First-principles data

Calculations on tin-site bismuth (Bi_Sn) in hexagonal BaSn3O4 (P-62c) (1 in 12) with PET-OMat-S (machine-learned potential) yield a substitution energy E_sub of 1.29 eV.
With r2SCAN, we obtain for orthorhombic MgRuGa(100) (Amm2) (14.7 Å film) a mean density of states in a window of roughly ±0.2 eV centred on E_F of 0.405 states/eV per atom.
With BLYP, we obtain for the (110) surface of Cs2KIrF6 (Fm-3m) (12.8 Å film) a surface energy γ of 0.38 J/m².
With PBEsol, we obtain for hexagonal ScPtSn(10-10) (P63mc) (7.8 Å film) a surface energy γ of 1.78 J/m².
With MS-PBEl, we obtain for tetragonal PrMn2Ge2 (I4/mmm) a mean density of states in a window of roughly ±0.2 eV centred on E_F of 0.767 states/eV per atom, a spin polarization ratio near the Fermi energy of -6.94 % and a max. atomic spin moment m_s of 2.240 Bohr magnetons. In experiments on it, the ordered moment is 3.23 μB (for Mn, 10 K, neutron diffraction).
Calculations on orthorhombic ZnCdAc4O8 (Cmmm) with HSE06 yield an average volume per atom of 15.7 Å^3/atom.
With rVV10, we obtain for rhombohedral Sn2Se3 (R-3m) an average volume per atom of 27.1 Å^3/atom.
Calculations on zirconium-site niobium (Nb_Zr) in orthorhombic K2Li2ZrTe4 (C222) (1 in 4) with HISS yield a computed E_gap (HOMO-LUMO) of 1.758 eV, a total magnetic moment per cell of 1 Bohr magnetons and a max. atomic spin moment m_s of 0.790 Bohr magnetons.
Calculations on silicon-site bismuth (Bi_Si) in γ-Nb5Si3 (1 in 12) with r2SCAN-L (remark: doubtful: the average over energy may be far from the value at the Fermi level itself, and can even change the other way) yield a mean density of states in a window of roughly ±0.4 eV centred on E_F of 0.602 states/eV per atom.
With GLLB-SC, we obtain for Mg6STeSe4 (C2/m) (remark: doubtful) an electron effective mass m* of 0.33 m_0.
With vdW-DF-cx, we obtain for sulfur-site arsenic (As_S) in orthorhombic AgBiSBr2 (Cmcm) (1 in 6) (remark: doubtful: it includes the strain energy of another functional's geometry) a substitution energy E_sub of 1.47 eV.
With B3LYP, we obtain for a neutral vacancy on the iodine sublattice (V_I) in rhombohedral Ra2AsI (R-3m) (28-atom cell) (remark: doubtful) a computed width of the largest electronic gap close to E_F of 0.868 eV.